Computed values

Q: What does r2SCAN+D3(BJ)-ATM give for strontium orthostannate (Sr$_{2}$SnO$_{4}$) (space group Pbam)?
A: The calculated E$_{g}$ is 3.14 eV.
Experimentally, Sr2SnO4 (Cmce) has an optical gap of 4.6 eV (roughly, at an unstated temperature, by optical absorption).

Q: What does PET-MAD-S 1.6+D3(BJ) (machine-learned potential) give for Mg$_{2}$Cd$_{2}$SSe$_{3}$ (space group P3m1)?
A: The incompressibility is 53 GPa.

Task: estimate the OFR2 result for Ca$_{2}$PbSe$_{3}$ (space group P-3m1).
Answer: calculated E$_{g}$ 1.90 eV

Q: What does BLYP give for monteponite (cadmium oxide) (under biaxial strain of +2.4% in the (001) plane, other dimensions fixed)?
A: The lowest zone-center optical phonon frequency (negative if imaginary) is 141.5 cm⁻¹.

Task: estimate the SevenNet-l3i5 (machine-learned potential) result for BaCuTe2 (space group I-4m2).
Answer: incompressibility 46 GPa

Task: estimate the r2SCAN+SOC result for Pb$_{2}$CuS$_{3}$ (space group Immm).
Answer: volume per atom 23.0 Å^3/atom

Q: What does TPSS give for Mg$_{3}$BeAs$_{2}$O (space group P4/mmm)?
A: The D(E) averaged from about 0.2 eV below to about 0.2 eV above E$_{F}$ is 0.083 states/eV per atom.

Task: estimate the PBEsol result for HfV2 (space group I4/mmm).
Answer: D(E) averaged from about 0.2 eV below to about 0.2 eV above E$_{F}$ 1.235 states/eV per atom, mean carrier speed at the Fermi energy 2.869 10⁵ m/s, directionally averaged bare plasma frequency 4.679 eV, basal-plane Drude plasma energy ħω_p 4.965 eV, c-axis Drude plasma frequency 4.048 eV and ⟨ρλ⟩ (orientational average) 7.711 10⁻¹⁶ Ω m²

Task: estimate the HSE06 result for ZrTi$_{5}$Sn$_{2}$ (space group I4/mmm) (remark: doubtful: the cell and its end members may not have kept one structure).
Answer: alloy formation enthalpy from the Pm-3m parent compounds Ti$_{3}$Sn and Zr$_{3}$Sn 26.89 meV atom⁻¹

Task: estimate the r2SCAN result for 2H-AuAlO2 (space group P63/mmc) (remark: without LO-TO splitting).
Answer: highest optical phonon frequency at Γ 797 cm⁻¹

Task: estimate the PBEsol result for BaSrIr$_{4}$Ge$_{4}$ (space group Cmmm).
Answer: enthalpy of formation -0.63 eV per atom

Task: estimate the r2SCAN result for ScAg$_{5}$Si (space group P4/mmm).
Answer: ab-plane electron-phonon resistivity at 300 K 21.70 μΩ-cm, ρ$_{ph}$(300 K) along c 24.98 μΩ-cm, λ$_{e}$-ph 0.524 and electron mean free path at 300 K 5.500 nm

Q: What does PET-OMat-S (machine-learned potential) give for Mo3WO12 (space group P1)?
A: The incompressibility is 41 GPa.

Q: What does PBEsol+D3(BJ) give for InGaSSe (space group P3m1) (+1.5% biaxial strain in the (0001) plane, other dimensions held)?
A: The calculated E$_{g}$ is 0.42 eV.

Task: estimate the HSE06 result for Mg$_{2}$CdO$_{3}$ (space group Immm) (remark: doubtful: it includes the strain energy of another functional's geometry).
Answer: enthalpy of formation -1.51 eV per atom

Q: What does PBEsol give for La2Y2O4TeSe (space group Amm2) (remark: without LO-TO splitting)?
A: The highest optical phonon frequency at Γ is 572 cm⁻¹.

Task: estimate the LDA (VWN) result for Ba$_{2}$Sr$_{2}$ZnCd (space group Amm2) (remark: doubtful: it includes the strain energy of another functional's geometry).
Answer: alloy formation enthalpy from the Cmmm parent compounds Ba$_{4}$ZnCd and Sr$_{4}$ZnCd -1.244 meV atom⁻¹

Task: estimate the GW (G0W0@PBE) result for Li$_{2}$MgZnH$_{6}$ (space group R3) (at a pressure of 6 GPa).
Answer: calculated direct band gap 4.734 eV

Task: estimate the LDA result for ScAgCuZn (space group F-43m) (remark: without LO-TO splitting).
Answer: highest optical phonon frequency at Γ 250 cm⁻¹

Task: estimate the PET-MAD-S 1.6 (machine-learned potential) result for Sc$_{4}$AuGa$_{3}$ (space group P4/mmm).
Answer: enthalpy of formation -0.68 eV per atom

Task: estimate the HSE06 result for CoPt$_{3}$ (space group Pm-3m) (ε$_{biax}$ = -1.5% in the (001) plane).
Answer: net magnetization 0.84 μB per atom
Measurements on unstrained Co0.25Pt0.75 (Pm-3m) find a saturation moment per atom of 0.61 μB.

Q: What does r2SCAN give for Cu$_{2}$HgBrCl$_{2}$I (space group P1) (under biaxial strain of +1.6% in the (001) plane, other dimensions fixed)?
A: The lowest zone-center optical phonon frequency (negative if imaginary) is 28.10 cm⁻¹.

Task: estimate the HSE03 result for Ti$_{2}$TaPd$_{3}$Ge$_{3}$ (space group Amm2).
Answer: volume per atom 15.5 Å^3/atom

Task: estimate the EAM (force field) result for ZrTiTa$_{10}$ (space group C2/m).
Answer: incompressibility 177 GPa

Q: What does r2SCAN+D3(BJ) give for HfZrTiTe$_{5}$S (space group P1)?
A: The calculated E$_{g}$ is 0.00 eV.

Q: What does MACE-MPA-0 (machine-learned potential) give for Nb$_{2}$Ga$_{5}$Pd (space group C222)?
A: The modulus of rigidity (Hill average) is 59.17 GPa, the modulus of elasticity (Hill average) is 155.5 GPa, the highest Γ-point phonon frequency of the simulation cell is 206.5 cm⁻¹, the alloy formation enthalpy from the I4/mmm parent compounds NbPd$_{3}$ and NbGa$_{3}$ is -27.31 meV atom⁻¹, the Poisson's ratio ν$_{H}$ in the Hill approximation is 0.314 and the polycrystalline P-wave velocity is 5.094 km s⁻¹.

Task: estimate the PBEsol result for AgHfVO$_{5}$ (space group C2/c) (remark: doubtful).
Answer: CBM effective mass 1.13 m₀

Task: estimate the PBEsol result for beryllium (Be) (space group P6$_{3}$/mmc) (+3.6% shear, axes [0001] and [11-20]).
Answer: λ$_{e}$-ph 0.178 and electron mean free path at 300 K 56.67 nm
In experiments on unstrained Be (P63/mmc), the electron–phonon coupling constant is 0.23 (by McMillan's formula, from measured Tc with mu* = 0.13).

Task: estimate the rVV10 result for ZrSn$_{2}$S$_{4}$Se$_{2}$ (space group P3m1) (-1.5% uniaxial deformation along [11-20]) (remark: without LO-TO splitting).
Answer: highest optical phonon frequency at Γ 325 cm⁻¹

Q: What does PBEsol give for Mg$_{2}$SeTe (space group I-42d) (under biaxial strain of +1.5% in the (100) plane, other dimensions fixed)?
A: The ΔE vs. the undeformed cell is 3.483 meV atom⁻¹ and the mean in-plane stress σ$_{∥}$ (positive = tensile) is 1.255 GPa.

Q: What does PBEsol+SOC give for vanadium digermanide (VGe$_{2}$) (space group P6$_{2}$22)?
A: The D(E) averaged from about 0.2 eV below to about 0.2 eV above E$_{F}$ is 0.627 states/eV per atom.

Task: estimate the HSE06 result for half-Heusler ScPtSb (space group F-43m) (ε$_{biax}$ = -3% in the (110) plane).
Answer: calculated direct band gap 1.320 eV